Task: estimate the HSE06 result for Zr2SnTiO8 [I-42m].
Answer: calculated band gap 3.64 eV

Task: estimate the PBE result for MnBi2P2I2 [R-3m, No. 166].
Answer: largest on-site spin moment 4.109 μB

Q: What does rigid-ion Morse (force field) give for cubic perovskite calcium titanium trioxide (+1% isotropic strain within the (001) plane)?
A: The mean atomic volume is 11.5 Å^3/atom.
When unstrained CaTiO3 (Pnma) is measured, the volume is 11.18 Å³/atom (diffraction).

Q: What does PBEsol0 give for ordered Hg0.5Zn0.5Se [R3m, No. 160]?
A: The calculated direct gap E_g,dir is 1.411 eV.

Task: estimate the LDA result for NaSr2TaS6 [Fm-3m, No. 225].
Answer: calculated band gap 0.00 eV

Task: estimate the PW91 result for Pt3IrGeSi3 [Pm, No. 6] (at 16 gigapascals).
Answer: DOS within ~0.2 eV of E_F 0.227 states/eV per atom

Task: estimate the PBEsol result for HfZrS4 [I-4m2] (at 5 GPa).
Answer: mean atomic volume 20.8 Å^3/atom

Task: estimate the rev-vdW-DF2 result for Hf2ZrS3Se3 [P3m1] (+1.5% biaxial strain in the (0001) plane, other dimensions held).
Answer: conduction-band effective mass 0.48 mₑ